KGaAs (P-6m2) by r²SCAN → ΔE_f -0.32 eV per atom
TlSbTe2 (P63/mmc) by r²SCAN → ΔE_f -0.23 eV per atom
beta-gallium oxyhydroxide (Pmn21) by optB86b-vdW → ΔE_f -1.65 eV per atom [measured: GaO(OH) (Pnma): formation enthalpy = -705.1 kJ/mol (powder, from solubility measurements and heat-capacity entropy)]
Th3C2N (P-3m1) by PBEsol → ΔE_f -0.74 eV per atom
LiScTe2 (I41/amd) by r²SCAN → ΔE_f -1.34 eV per atom
LiBeN (Pbcm) by rev-vdW-DF2 → ΔE_f -0.96 eV per atom
NbNiSn (P63/mmc) by r²SCAN → ΔE_f -0.17 eV per atom
SrPd2Si2 (I4/mmm) by PBE → ΔE_f -0.74 eV per atom
TlP2N3F2 (Fdd2) by r²SCAN → ΔE_f -1.24 eV per atom
SbI3 (antimony triiodide) (C2/m) by r²SCAN+rVV10 → ΔE_f -0.34 eV per atom [measured: SbI3 (R-3): formation enthalpy = -100.4 kJ/mol (298 K)]
CaW2B6 (Immm) by r²SCAN → ΔE_f -0.39 eV per atom
ScAlGe (Cmcm) by PBEsol → ΔE_f -0.65 eV per atom
Si8B2As4O25 (R3) by r²SCAN+rVV10 → ΔE_f -2.49 eV per atom
KCu8Se2 (Cmmm) by PBEsol → ΔE_f -0.20 eV per atom
elpasolite Na2LiAlH6 by r²SCAN+rVV10 → ΔE_f -0.31 eV per atom
Zn4N2Te (R3) by r²SCAN → ΔE_f -0.14 eV per atom
CuCdTeI (P3m1) by HSE06 → ΔE_f -0.45 eV per atom
monazite-type bismuth phosphate by PBEsol → ΔE_f -2.01 eV per atom [measured: formation enthalpy = -1173 kJ/mol (monoclinic)]
huanzalaite (magnesium tungstate) by r²SCAN → ΔE_f -2.65 eV per atom [measured: formation enthalpy = -345.2 kcal/mol (298 K)]
KInCl2 (Cmcm) by r²SCAN+rVV10 → ΔE_f -1.62 eV per atom
αII-vanadyl phosphate by r²SCAN+rVV10 → ΔE_f -2.48 eV per atom [measured: VO(PO4) (phase not stated): formation enthalpy = -1658.5 kJ/mol (298 K)]
BaO (barium oxide) (P4/nmm) by r²SCAN → ΔE_f -2.65 eV per atom [measured: BaO (Fm-3m): formation enthalpy = -548 kJ/mol (quoted experimental value)]
Nb6AlTe (P4/nmm) by r²SCAN → ΔE_f -0.22 eV per atom
Cu3TeI (P21) by r²SCAN+rVV10 → ΔE_f -0.01 eV per atom